Computed values

At the rev-vdW-DF2 level, rhombohedral Eu1 Ge2 P2 in R-3m shows an average DOS within approximately ±0.2 eV of the Fermi level of 0.905 states/eV per atom, a degree of spin polarisation around E_F of 93.75 % and a maximum local spin moment of 6.566 Bohr magnetons.
According to HSE06@PBE, orthorhombic Na2SeO4 (sodium selenate) in Cmcm (+1.5% strain along the [010] axis, no transverse cell relaxation) has a calculated lowest direct band-gap energy E_dir of 5.595 eV.
According to PBEsol, Ba2GaO3Br in P4/nmm (on the lattice of Ba2InO3Br) has a CBM effective mass of 0.32 m_0.
At the HSE06 level, orthorhombic Ag1 Au4 Sb1 in Cmmm (remark: doubtful: the k-mesh, or the interpolation on it, may be too coarse) shows an average DOS within approximately ±0.2 eV of the Fermi level of 0.239 states/eV per atom.
According to r2SCAN, tetragonal Au7 Fe1 in I4/mmm has a calculated band gap of 0.00 eV.
According to r²SCAN+rVV10, trigonal Nb2 S1 Se1 Te2 in P3m1 (+0.5% equibiaxial strain in (0001)) has an out-of-plane strain ε_⊥ for the (0001) orientation of -0.214 %.
According to optPBE-vdW, cubic BaFeO3 in Pm-3m (ε_[111] = +2.4%, uniaxial) has a total magnetic moment per atom of 0.70 μ_B/atom. In experiments on unstrained BaFeO3 (cubic perovskite, Pm-3m), the saturation moment per atom is 0.7 μB (powder, in a saturating field, magnetisation).
According to r²SCAN+D3(BJ), triclinic Nb2O5 (niobium pentoxide) in P-1 (under an applied pressure of 16 GPa) has a CBM effective mass of 1.27 m_0. In the lab, Nb2O5 (phase not stated) at ambient pressure shows an electron mass of 3 m_e (density-of-states).